DFT results

| Crystal | Space group | Case | Method | Remark | Result | experiment |
|---|---|---|---|---|---|---|
| tetragonal ordered PbS0.5Se0.5 | P4/nmm | - | LDA (VWN) | - | calculated smallest direct gap 0.260 eV | PbS0.5Se0.5 (alloy, Fm-3m): band gap 0.33 eV (300 K) |
| NaAg4Br5 | C2/m | (100) surface, 12.0 Å film | LDA | - | calculated band gap 0.8 eV | - |
| (100)-oriented monoclinic GeSiN2O surface | P21 | 14.5 Å thick film | revPBE | - | electron affinity 3.6 eV | - |
| CuPt-ordered GaAs0.5Sb0.5 | R3m | - | RPBE | doubtful | density of states within about 0.2 eV of the Fermi level 0.026 states/eV per atom | - |
| InGa2AlP4 | Cm | (010) surface, 4.0 Å film | PBE | - | electron affinity 3.7 eV | - |
| tetragonal ordered Sn0.0625Ge0.0625Si0.875 | P-42m | Ga substituting for Si (GaSi) (site 5 of 5), substituted fraction x = 1/28 | PW91 | doubtful | net spin moment of the cell 0.072 μB; largest spin moment on one atom 0.011 μB | - |
| Sn2S3Se | Imm2 | Cl substituting for S (site 2 of 3), 1 in 12 | PBEsol | - | substitution energy -0.6 eV | - |
| monoclinic Al2GaNb3N8 | Pm | - | LDA | - | density 4.431 g/cm³; mean distance to the nearest neighbour 1.864 Å; lattice constant a 8.242 Å; lattice constant b 3.255 Å; lattice constant c 8.262 Å; β of the conventional cell 119.6 ° | - |
| trigonal CdZn2O3 | P31m | - | PBEsol | - | formation energy -1.3 eV/atom | - |
| rhombohedral NaBiTe2 | R-3m | - | HSE06 | - | calculated widest gap near the Fermi level 1.749 eV; calculated gap between filled and empty levels 1.749 eV | - |
| VS2 | P42/mnm | - | SevenNet-l3i5 (machine-learned potential) | - | volume 17 Å³/atom | - |
| (010)-oriented orthorhombic MoFe surface | Cmme | 6.3 Å thick film | PBEsol | - | calculated band gap 0.0 eV | - |
| ilmenite-type MgSnO3 | R-3 | (11-20) surface, 5.3 Å film | r2SCAN+D3(BJ)-ATM | - | surface energy 1.7 J/m2 | - |
| Zr4S4TeSe3 | - | 2D form | PW91 | - | electron affinity 5.3 eV | - |
| Ga2Al3P2As3 | Cm | (010) surface, 4.0 Å film | PBE+D3 | doubtful: it includes the strain energy of another functional's geometry | surface energy 0.7 J/m2 | - |
| monoclinic LiH2N | C2 | neutral H monovacancy (VH) (site 2 of 2), 32 atoms per supercell | r2SCAN | - | net spin moment of the cell 1 μB | - |
| monoclinic ScAl2In3N6 | Cm | - | PBEsol | - | formation energy -0.7 eV/atom | - |
| C | Fd-3m | P substituting for C, 1 in 54 | PBEsol | doubtful: it includes the strain energy of another functional's geometry | substitution energy 6.3 eV | - |
| tetragonal BaPbNb2O6 | P4/mmm | neutral O monovacancy (VO) (site 2 of 2), 30 atoms per supercell | PBE | - | density of states within about 0.4 eV of the Fermi level 0.323 states/eV per atom | - |
| 1T-platinum diselenide | P-3m1 | - | LAK | - | density of states within about 0.4 eV of the Fermi level 0.172 states/eV per atom | - |
| MoRuSi | F-43m | (110) surface, 4.1 Å film | PBEsol | - | surface energy 2.6 J/m2 | - |
| (010)-oriented orthorhombic Fe2Co2PtNi surface | Amm2 | 7.3 Å thick film | PBEsol | - | density of states within about 0.2 eV of the Fermi level 1.042 states/eV per atom; spin polarisation near the Fermi level -65.38 %; largest spin moment on one atom 2.938 μB | - |
| monoclinic AlGaO3 | - | - | PBEsol | - | mean electronic relative permittivity 3.593; long-wavelength refractive index (mean over directions) 1.896 | - |
| Hf4Ti2SiGeO16 | Pmmm | - | r2SCAN | doubtful: it includes the strain energy of another functional's geometry | formation energy -3.3 eV/atom | - |